DFT results

## platinum sulfide (Pt₄S) (P-42₁c), at 2.5 GPa
MACE-MPA-0 (machine-learned potential) results
mean atomic volume: 15.1 A^3/atom

## Zr4RuAlC2 (P-6m2)
GGA-PBEsol results
electronic DOS in a window of about ±0.2 eV centered on the Fermi energy: 0.600 states/eV per atom

## barium aluminum oxide (BaAl₄O₇) (C2/c), +3.6% uniaxial strain along [001]
GGA-PBEsol results
strain-induced change in total energy: 8.443 meV/atom
axial stress under uniaxial loading (tensile positive): 5.617 GPa

## PoBiBr (P3m1), +1% uniaxial strain along [11-20]
rev-vdW-DF2 results
energy at which optical absorption first reaches 10 per micrometre: 1.551 eV
R(589 nm): 49.09 %
n(589 nm): 5.000
589 nm extinction coefficient: 1.813
n(193 nm): 0.730
193 nm extinction coefficient: 0.860

## TiIrGe (P-62m)
MACE-MPA-0 (machine-learned potential) results
remark: without LO-TO splitting
top zone-centre optical mode: 257 1/cm

## intermetallic LuPdAl (Pnma), -1.5% uniaxial strain along [001]
GGA-PBEsol results
electronic DOS in a window of about ±0.4 eV centered on the Fermi energy: 0.472 states/eV per atom
strain-induced change in total energy: 1.077 meV/atom
axial stress under uniaxial loading (tensile positive): -1.371 GPa

## intermetallic Pt₂NiGa (P4/mmm)
WC results
formation enthalpy: -0.43 eV atom⁻¹

## Ga3BP4 (Amm2)
HSE results
lattice constant a: 3.687 Å
unit cell dimension b: 7.401 Å
c-axis lattice parameter: 10.54 Å
D_calc: 3.969 g cm⁻³
nearest-neighbor distance averaged over all atoms: 2.175 Å

## HP1-SiS2 (P21/c)
BLYP+D3 results
mean atomic volume: 23.5 A^3/atom
lab value: SiS2 (I-42d): volume 21.34 Å³/atom (diffraction)

## lanthanum tungsten oxide (LaWO₄) (C2/c), -1% biaxial strain in the (010) plane
SevenNet-0 (machine-learned potential) results
mean atomic volume: 14.1 A^3/atom

## Ca2CdPBi (Cmc21)
GAM results
mean atomic volume: 28.7 A^3/atom

## hafnium molybdenum nitride (Hf₄MoN₄) (I4/m)
r²SCAN results
theoretical band gap: 0.00 eV

## intermetallic Ti₂Cr (I4/mmm), -3% biaxial strain in the (001) plane
SCAN results
theoretical band gap: 0.00 eV

## BiMnF6 (R-3)
r²SCAN results
formation enthalpy: -2.65 eV atom⁻¹

## Ba2Ca2As2O (I4/mmm)
r²SCAN results
formation enthalpy: -1.98 eV atom⁻¹

## CHBr3 (P63), at 8 GPa
GLLB-SC results
theoretical direct gap E_g,dir: 5.029 eV